{"compound": "GaAuHf", "space_group": "P-6m2", "system": "(11-20)-oriented surface, 8.9 Å film", "method": "vdW-DF2", "work function [eV]": 4.46}
{"compound": "MoWS4", "space_group": "Pmmn", "method": "LDA", "remark": "doubtful: it includes the strain energy of another functional's geometry", "formation energy from the elements [eV/atom]": -1.06}
{"compound": "InBi", "space_group": "F-43m", "system": "(110) surface, 11.9 Å film", "method": "PBEsol", "specific surface energy [J/m^2]": 0.33}
{"compound": "Cd2SnO4", "space_group": "Pbam", "system": "(010) surface, 9.9 Å film", "method": "HSE06@PBE", "computed energy gap [eV]": 2.03}
{"compound": "AlGaAs2", "space_group": "P1", "system": "substitutional Mg impurity at the Al site (MgAl) (site 1 of 3), 1 in 6", "method": "revTPSS", "computed largest energy gap near the Fermi level [eV]": 0.835, "computed gap between the highest occupied and lowest unoccupied levels [eV]": 0.000}
{"compound": "Ge5Si3", "space_group": "P3m1", "method": "r2SCAN", "a [angstrom]": 3.936, "unit cell dimension c [angstrom]": 25.85}
{"compound": "CoSbS", "space_group": "Pbca", "system": "(001) surface, 5.8 Å film", "method": "PBEsol", "specific surface energy [J/m^2]": 0.92}
{"compound": "rock-salt PbSe", "space_group": "Fm-3m", "system": "neutral Pb-on-Se antisite, 32-atom cell, Se-rich", "method": "PBE", "energy of formation [eV]": 3.75}
{"compound": "Ge2Si3", "space_group": "C2/m", "system": "(001)-oriented surface, 16.0 Å film, hydrogen-capped", "method": "LDA", "remark": "doubtful: it includes the strain energy of another functional's geometry", "E_surf with the bulk solid and H2 molecules as reference states [J/m^2]": 0.099}
{"compound": "L21 InCu2Sc", "system": "(110)-oriented surface, 8.9 Å film", "method": "PBE", "work function [eV]": 3.95}
{"compound": "Al5Ni", "space_group": "C2/m", "system": "substitutional Ge impurity at the Al site (GeAl) (site 1 of 3), under +4.5% of biaxial strain in the (001) plane ({111} on the underlying cubic axes), 20% Ge", "method": "PBEsol", "mean density of states in a window of roughly ±0.4 eV centred on E_F [states/eV per atom]": 0.427}
{"compound": "B-Ta2O5", "space_group": "C2/c", "method": "HSEsol", "computed energy gap [eV]": 4.56, "expt.": "Ta2O5 (Amm2): band gap = 4.0 eV (powder, diffuse reflectance)"}